DFT results

crystal & space group & case & theory & remark & result & expt. \\
\hline
Ti3Cu4 intermetallic & #139 & under uniaxial strain of -0.8% in the [001] direction & EAM (force field) & - & energy relative to the unstrained cell 0.053 meV/atom; uniaxial stress, positive in tension -0.326 GPa & - \\
Mn3Ag4In & I4/mmm & on the lattice of Mn3Pd4In & DFT (r2SCAN) & - & magnetic moment 1.52 μB/atom & - \\
sodium lutetium chloride Na3LuCl6 & #146 & - & DFT (PBEsol) & - & electron effective mass 0.40 m_e & - \\
MoPtAgAl intermetallic & #216 & - & DFT (r2SCAN) & - & magnetic moment 0.42 μB/atom & - \\
Pb2HgO2Cl2 & #12 & - & rev-vdW-DF2 & - & onset of strong absorption (10 per μm) 3.095 eV; reflectance at 589 nm 20.00 %; refractive index at 589 nm 2.618; extinction coefficient at 589 nm 0.000; refractive index at 193 nm 2.224; extinction coefficient at 193 nm 1.649 & - \\
TiNb2WCo2 & I4mm & +3% biaxial strain in the (001) plane & HISS & - & calculated band gap 0.00 eV & - \\
rubidium palladium hydride Rb2PdH6 & #225 & (001) in-plane biaxial strain of -1% & MGGAC & doubtful & hole mass (harmonic mean over directions) 3.959 m_e & - \\
Sr3MnN3 & P63/m & -1% biaxial strain in the (0001) plane & DFT (PBEsol) & - & volume 18.3 Å³/atom & - \\
hafnium magnesium silicide Hf2MgSi2 & #71 & - & DFT (r2SCAN) & - & formation energy -0.58 eV/atom & - \\
NbSn intermetallic & #139 & under uniaxial strain of +0.8% in the [001] direction & OFR2 & - & density of states within about 0.2 eV of the Fermi level 0.729 states/eV per atom; mean Fermi velocity 3.468 10⁵ m/s & - \\
CuAl3As2Se2 & #115 & - & PET-OMat-S (machine-learned potential) & - & formation energy -0.55 eV/atom & - \\
cesium beryllium arsenide CsBe4As3 & #123 & - & DFT (r2SCAN) & - & hole mass (harmonic mean over directions) 0.282 m_e & - \\
Ba2Ca2Zn2AsPBi2 & Cm & at 3 GPa & DFT (PBEsol) & - & volume 26.8 Å³/atom & - \\
stannite Cu2HgGeS4 & - & under uniaxial strain of +2% in the [100] direction & r²SCAN+D3(BJ)+SOC & - & volume 19.6 Å³/atom & unstrained Cu2HgGeS4 (I-42m): volume 19.84 Å³/atom (diffraction) \\
dysprosium bismuth oxide Dy2BiO2 & #139 & at p = 5 GPa & hybrid DFT (HSE06) & - & magnetic moment 2.04 μB/atom & - \\
W2SSe3 & #12 & - & HSE06+D3(BJ) & doubtful: it includes the strain energy of another functional's geometry & energy relative to the Imm2 order 0.070 meV/atom & - \\
pseudowollastonite-type SrSiO3 & - & ε_biax = -1.5% in the (010) plane, all other strains zero & DFT (r2SCAN) & - & mean distance to the nearest neighbour 1.773 Å; shortest distance from Si to its first shell of neighbours 1.587 Å; longest distance from Si to its first shell of neighbours 1.669 Å & - \\
HfSi2O6 & #21 & at p = 5 GPa & SCAN & - & calculated smallest direct gap 5.726 eV & - \\
Fe2Pt5Ni3 intermetallic & #12 & +2% [010] uniaxial strain, lateral dimensions fixed & DFT (PBEsol) & - & density of states within about 0.2 eV of the Fermi level 1.038 states/eV per atom; spin polarisation near the Fermi level -39.33 %; largest spin moment on one atom 2.974 μB; energy relative to the unstrained cell 4.462 meV/atom; uniaxial stress, positive in tension 5.616 GPa & - \\
α-WC & - & (11-20) in-plane biaxial strain of +0.75% & r²SCAN+SOC & - & volume 10.5 Å³/atom & unstrained WC (P-6m2): volume 10.38 Å³/atom (diffraction) \\
BaAu2Bi2 & P21/m & - & PET-OMat-S (machine-learned potential) & - & volume 29.8 Å³/atom & - \\
VNi5 & F-43m & - & SOGGA & - & calculated band gap 0.00 eV & - \\
Mo3Rh4Ni intermetallic & #35 & - & hybrid DFT (HSE06) & - & calculated band gap 0.00 eV & - \\
uranium platinum carbide U2PtC2 & #139 & - & MGGAC & - & density of states within about 0.2 eV of the Fermi level 1.396 states/eV per atom; spin polarisation near the Fermi level 83.31 %; largest spin moment on one atom 1.810 μB & - \\
HfZrIrCo intermetallic & #216 & - & DFT (PBEsol) & not the ground state & calculated band gap 0.00 eV & - \\
barium vanadium sulfide BaVS3 & #221 & at p = 4 GPa & rev-vdW-DF2 & doubtful & largest spin moment on one atom 0.241 μB & - \\
Hf2TaCo9 intermetallic & #166 & - & DFT (PBEsol) & - & density of states within about 0.4 eV of the Fermi level 1.396 states/eV per atom & - \\
MoNi5Al4 intermetallic & #123 & - & DFT (r2SCAN) & - & density of states within about 0.2 eV of the Fermi level 0.587 states/eV per atom & - \\
Cr2Fe3Sn3 intermetallic & #47 & - & SevenNet-0 (machine-learned potential) & - & bulk modulus 95 GPa & - \\
Ni4CuAgIn6 intermetallic & #10 & - & BEEF-vdW & - & formation energy -0.07 eV/atom & - \\
iron gallium silicide Fe5GaSi2 & #139 & at the lattice parameters of Fe5GaGe2 & PBEsol+SOC & - & magnetic moment 0.38 μB/atom & - \\
TiAl3-type TaPd3 & - & - & hybrid DFT (HSE06) & - & formation energy -0.63 eV/atom & formation enthalpy -144.4 kJ/mol (direct synthesis calorimetry at 1473 K) \\